IrO<sub>2</sub> (#136), (110) slab, film 12.8 angstroms in thickness by DFT (r2SCAN) → electronic DOS in a window of about ±0.2 eV centered on the Fermi energy 0.545 states/eV per atom
NaHFCl (R3m), (11-20) surface, 6.1 Å film by DFT (PBE) → conduction band minimum below the vacuum level 2.03 eV
Rh<sub>3</sub>Al (#194) by DFT (r2SCAN) → electronic DOS in a window of about ±0.2 eV centered on the Fermi energy 0.735 states/eV per atom
ordered Ta<sub>0.5</sub>Nb<sub>0.5</sub>Al<sub>3</sub> (#12), Zn<sub>Al</sub> center (next to 8 Al, 1 Nb and 3 Ta), substituted fraction x = 1/18 by DFT (PBEsol) → electronic DOS in a window of about ±0.4 eV centered on the Fermi energy 0.211 states/eV per atom
WSeS, freestanding sheet by Stillinger-Weber (force field) → Γ-point frequency of the computational cell's topmost phonon branch 475.1 cm⁻¹
Ba<sub>2</sub>ZrTiO<sub>6</sub> (#225), Bi<sub>Ti</sub> center, substituted fraction x = 1/4 by DFT (PBEsol) → lattice parameter along the a axis 8.274 Å, average nearest-neighbor distance at the 6-coordinate dopant site 2.151 Å, ΔV<sub>atom</sub>/V<sub>atom</sub> 4.012 %
ordered AlAs<sub>0.75</sub>Sb<sub>0.25</sub> (#8), (010) slab, film 4.1 angstroms in thickness by DFT (PBEsol) → ionization energy 5.51 eV
TiSiO<sub>4</sub> (#65), (100) slab, film 9.4 angstroms in thickness by HSEsol → theoretical minimum direct band gap 2.170 eV
wurtzite InP (#186) by Vashishta (force field) → volume 25.8 Å³/atom [lab value: InP (F-43m): volume = 25.27 Å³/atom (diffraction)]
Ba2SeSO6 (Pm) by MACE-MPA-0+D3(BJ) (machine-learned potential) → ΔE<sub>f</sub> -2.29 eV atom⁻¹
TiGeSi (Fdd2), (100) surface, 3.7 Å film by DFT (PBEsol) → average nearest-neighbor distance 2.485 Å, geometric slab thickness excluding atomic radii 2.783 Å, shortest nearest-neighbor distance 2.457 Å
CdMgZn<sub>2</sub>S<sub>2</sub>Se<sub>2</sub> (#3) by DFT (PBE) → harmonic mean of the directional hole effective masses 0.372 m_e
Ni<sub>2</sub>PdSb<sub>4</sub> (#12) by DFT (PBEsol) → volume 19.3 Å³/atom
AlGaN2 (P3m1), (11-20) surface, 4.7 Å film by DFT (PBE) → theoretical E<sub>g</sub> 1.67 eV
GeSi2N4 (P21/m) by PET-MAD-S 1.6+D3(BJ) (machine-learned potential) → ΔE<sub>f</sub> -0.99 eV atom⁻¹
Ruddlesden-Popper Ba<sub>2</sub>RuO<sub>4</sub>, (001) slab, film 20.4 angstroms in thickness by DFT (PBE) → surface energy γ 0.36 J/m²
TiN, (001) slab, film 8.4 angstroms in thickness by DFT (PBEsol) → electronic DOS in a window of about ±0.2 eV centered on the Fermi energy 0.514 states/eV per atom
AlNbO4 (Pbcn), neutral O vacancy (next to 1 Al and 2 Nb), 48-atom cell, from the pure elements by DFT (r2SCAN) → E<sub>form</sub> 6.48 eV
Pb<sub>3</sub>STe<sub>2</sub> (#164), (10-10) slab, film 3.9 angstroms in thickness by HSE03 → theoretical minimum direct band gap 0.573 eV
ZrWC2 (P-6m2) by DFT (PBEsol) (remark: without LO-TO splitting) → highest optical phonon frequency at Γ 747 cm⁻¹
ordered Cd<sub>0.5</sub>Zn<sub>0.5</sub>Cl<sub>2</sub> (#12), freestanding sheet, 3 monolayers by r2SCAN+D3(BJ) → conduction band minimum below the vacuum level 3.69 eV
TiSnPt<sub>2</sub>S<sub>2</sub>Se<sub>6</sub> (#8) by rev-vdW-DF2 → ΔE<sub>f</sub> -0.56 eV atom⁻¹
rock-salt TiC, (110) slab, film 12.3 angstroms in thickness by DFT-LDA (remark: doubtful: it includes the strain energy of another functional's geometry) → surface energy γ 4.11 J/m² [lab value: TiC (Fm-3m): mean surface energy = 1.19 J/m² (face)]
RbLaSi4 (C2221) by DFT-LDA → volume 22.7 Å³/atom